triclinic C14H12O8S4 (space group P-1), under uniaxial strain of +1% in the [001] direction by DD-r²SCANH => calculated lowest direct band-gap energy E_dir 2.772 eV
tetragonal ordered Ba1.5Ca0.5Ag2SeTeF2 (space group I4mm), (001) plane strained biaxially by +2.4% by r2SCAN => calculated lowest direct band-gap energy E_dir 1.481 eV
ZnInPS (space group R3m) by N12 => lowest zone-center optical phonon frequency (negative if imaginary) 64.58 cm-1
cubic Cs2UBr6 (cesium hexabromouranate(IV)) (space group Fm-3m) by HSE06 => V/N 40.9 Å³/atom
orthorhombic Ga2STe2 (space group Imm2), (100) plane strained biaxially by -0.75% by PBEsol => strain energy per atom 0.936 meV/atom, mean biaxial stress (tension positive) -0.590 GPa
orthorhombic WAlO4 (space group Cmmm), (001) plane strained biaxially by +1.5% by r²SCAN-L => density of states N(E) averaged over approximately EF ± 0.2 eV 0.183 states/eV per atom, strain energy per atom 6.544 meV/atom, mean biaxial stress (tension positive) 7.468 GPa
orthorhombic HfZr2N (space group Immm) by PET-OMat-S (machine-learned potential) (remark: without LO-TO splitting) => highest-frequency Γ mode without LO–TO splitting 534 cm-1
orthorhombic ZrSiO4 (zirconium silicate) (space group Pmmm) by PBEsol => V/N 10.5 Å³/atom; vs experiment: ZrSiO4 (I41/amd): volume 10.97 Å³/atom (diffraction)